## Rb2LiAlH6 (Fm-3m), cesium-for-rubidium substitution, 1 in 8
DFT (PBEsol) results
theoretical widest gap near the Fermi level: 2.160 eV
theoretical gap between filled and empty levels: 2.160 eV

## Al6C3N2 (R-3m), bismuth-for-aluminum substitution (next to 3 C), 1 in 18
HSE06 hybrid DFT results
remark: doubtful: the k-mesh, or the interpolation on it, may be too coarse
theoretical widest gap near the Fermi level: 2.166 eV
net spin moment of the cell: 0.000 μB

## Mg2RuH6 (Fm-3m)
HSE06 hybrid DFT results
theoretical widest gap near the Fermi level: 4.506 eV
theoretical gap between filled and empty levels: 4.506 eV

## MgC2 (P42/mnm), ruthenium-for-magnesium substitution, 12.5% Ru
DD-r2SCANH results
theoretical widest gap near the Fermi level: 4.071 eV
theoretical gap between filled and empty levels: 4.071 eV

## Ga3P2As (P3m1)
TASK results
theoretical widest gap near the Fermi level: 1.828 eV
theoretical gap between filled and empty levels: 1.828 eV

## K2Ag2ZrTe4 (C222), La substituting for Zr, 1 in 4
HSE06 hybrid DFT results
theoretical widest gap near the Fermi level: 1.957 eV
theoretical gap between filled and empty levels: 0.000 eV

## FrMnBr3 (P63/mmc)
HSE06 hybrid DFT results
remark: not the ground state
theoretical widest gap near the Fermi level: 3.825 eV
theoretical gap between filled and empty levels: 3.825 eV
largest spin moment on one atom: 4.651 μB

## ordered Hg0.5Zn0.5S (Pmc21), cadmium-for-mercury substitution, 12.5% Cd
N12 results
theoretical widest gap near the Fermi level: 1.039 eV
theoretical gap between filled and empty levels: 1.039 eV

## In3GaAl3P7 (Imm2)
TPSSh results
theoretical widest gap near the Fermi level: 1.927 eV
theoretical gap between filled and empty levels: 1.927 eV

## YSb15 (R3m)
PBEsol0 results
remark: doubtful
theoretical widest gap near the Fermi level: 0.628 eV
theoretical gap between filled and empty levels: 0.628 eV

## ordered In0.5Ga0.5P0.5Sb0.5 (P-4m2)
r2SCAN0 results
theoretical widest gap near the Fermi level: 1.207 eV
theoretical gap between filled and empty levels: 1.207 eV

## H2InAsO5 (P-1)
AM05 results
theoretical widest gap near the Fermi level: 2.606 eV
theoretical gap between filled and empty levels: 2.606 eV

## ordered Sn0.25Si0.75 (P-4m2), neutral tin-on-silicon antisite (site 3 of 5), 24-atom cell
HSE12 results
theoretical widest gap near the Fermi level: 0.728 eV
theoretical gap between filled and empty levels: 0.728 eV

## Y2C3N6 (R-3c)
vdW-DF-C09 results
theoretical widest gap near the Fermi level: 3.877 eV
theoretical gap between filled and empty levels: 3.877 eV

## BeHgGeSe4 (I-4), antimony-for-germanium substitution, 1 in 5
HSE06 hybrid DFT results
remark: doubtful: a hybrid seldom loses a moment, so this one has probably kept a false state from its start
theoretical widest gap near the Fermi level: 1.273 eV
theoretical gap between filled and empty levels: 0.000 eV
net spin moment of the cell: 0.000 μB
largest spin moment on one atom: 0.000 μB

## ordered Ba0.5Sr0.5WO4 (I-4m2)
rev-vdW-DF2 results
theoretical widest gap near the Fermi level: 4.630 eV
theoretical gap between filled and empty levels: 4.630 eV

## Y2I3 (C2/m)
HSEsol results
theoretical widest gap near the Fermi level: 0.914 eV
theoretical gap between filled and empty levels: 0.914 eV

## Al2BiSbO8 (Cmmm), Ga substituting for Al, 1 in 4
TASK results
theoretical widest gap near the Fermi level: 1.577 eV
theoretical gap between filled and empty levels: 1.299 eV

## NaSr2InBr6 (R3), neutral strontium monovacancy (site 1 of 2), 30-atom cell
DD-RSH-CAM results
theoretical widest gap near the Fermi level: 4.042 eV
theoretical gap between filled and empty levels: 4.042 eV

## SnHgS2 (P3m1), bismuth-for-sulfur substitution (site 1 of 2), 1 in 18
r2SCANh results
theoretical widest gap near the Fermi level: 0.716 eV
largest spin moment on one atom: 0.142 μB

## hexagonal-diamond Ge, lead on a lattice site, 1 in 48
HSE06 hybrid DFT results
theoretical widest gap near the Fermi level: 0.297 eV
theoretical gap between filled and empty levels: 0.297 eV

## CsRbAu2 (Fm-3m), Ba substituting for Cs, 1 in 8
HSE06 hybrid DFT results
theoretical widest gap near the Fermi level: 0.677 eV
theoretical gap between filled and empty levels: 0.000 eV

## ordered Mg0.875Zn0.125O (R-3m), indium-for-magnesium substitution (site 2 of 4), 14.3% In
PBE0 results
remark: doubtful
theoretical widest gap near the Fermi level: 1.639 eV
net spin moment of the cell: 0.125 μB
largest spin moment on one atom: 0.051 μB

## ordered W0.75Mo0.25S0.5Te1.5 (Pmm2), neutral sulfur-on-tungsten antisite (site 2 of 3), 48-atom cell
r2SCAN meta-GGA results
theoretical widest gap near the Fermi level: 0.256 eV
theoretical gap between filled and empty levels: 0.256 eV

## SrTa2O6 (Pnma)
AM05 results
theoretical widest gap near the Fermi level: 3.292 eV
theoretical gap between filled and empty levels: 3.292 eV
observed: band gap = 4.4 eV (powder, diffuse-reflection absorption spectroscopy)

## CaZnSbH (R3m), tin-for-antimony substitution, 1 in 8
HSE06 hybrid DFT results
remark: doubtful: a missing or small moment may come from starting with too little spin, or none
theoretical widest gap near the Fermi level: 0.363 eV
theoretical gap between filled and empty levels: 0.000 eV
net spin moment of the cell: 0.000 μB
largest spin moment on one atom: 0.000 μB

## SrBiO3 (C2/c)
HSE06 hybrid DFT results
theoretical widest gap near the Fermi level: 1.400 eV
theoretical gap between filled and empty levels: 1.400 eV

## Mg3WO6 (P21/c), vanadium-for-tungsten substitution, 1 in 4
DFT (PBEsol) results
theoretical widest gap near the Fermi level: 2.214 eV
theoretical gap between filled and empty levels: 0.000 eV

## ZrSn4S2Se8 (P3m1)
HSE06+D3(BJ) results
theoretical widest gap near the Fermi level: 1.242 eV
theoretical gap between filled and empty levels: 1.242 eV

## CdAs2 (I4122)
HSE12s results
theoretical widest gap near the Fermi level: 0.935 eV
theoretical gap between filled and empty levels: 0.935 eV
observed: band gap = 0.99 eV (300 K, optical absorption)

## ordered CdS0.6Se0.4 (C2), copper-for-cadmium substitution (site 1 of 3), 1 in 15
HSE06 hybrid DFT results
theoretical widest gap near the Fermi level: 0.839 eV
theoretical gap between filled and empty levels: 0.795 eV
net spin moment of the cell: 1 μB
largest spin moment on one atom: 0.472 μB

## Sc4N2Se3 (C2/m), oxygen-for-nitrogen substitution, 1 in 6
r2SCAN meta-GGA results
theoretical widest gap near the Fermi level: 1.565 eV
theoretical gap between filled and empty levels: 0.000 eV